First-principles data

crystal, space group, experiment, theory, volume [Å³/atom]
C2 K2 Pt1, "P-3m1, No. 164", -, r2SCAN, 23.7
PaTcH5, Immm, -, r2SCAN, 8.4
Rb3Na2MgF9, P-3m1, -, r2SCAN, 15.6
Al1 Sr1 Y1, "Cmcm, No. 63", -, r2SCAN, 35.6
La6 Sb1 Sn1, "P4/mmm, No. 123", -, r2SCAN, 31.8
As12 Eu11 Zn6, "C2/m, No. 12", "volume = 25.09 Å³/atom (200 K, diffraction)", r2SCAN+rVV10, 23.9
Al5 Mn2 Y1, "I4/mmm, No. 139", -, r2SCAN, 16.6
Se2 Sr1, "C2/c, No. 15", -, r2SCAN+rVV10, 28.8
Ag1 Ba4 Pt1, "P4/mmm, No. 123", -, r2SCAN, 40.5
Ba4 Ga1 Pt3, "Pmm2, No. 25", -, r2SCAN, 31.3
F6 Mg1 Sr1 Tl2, "C2/m, No. 12", -, r2SCAN, 16.5
Co1 Ir1 Ru4, "Amm2, No. 38", -, r2SCAN, 13.2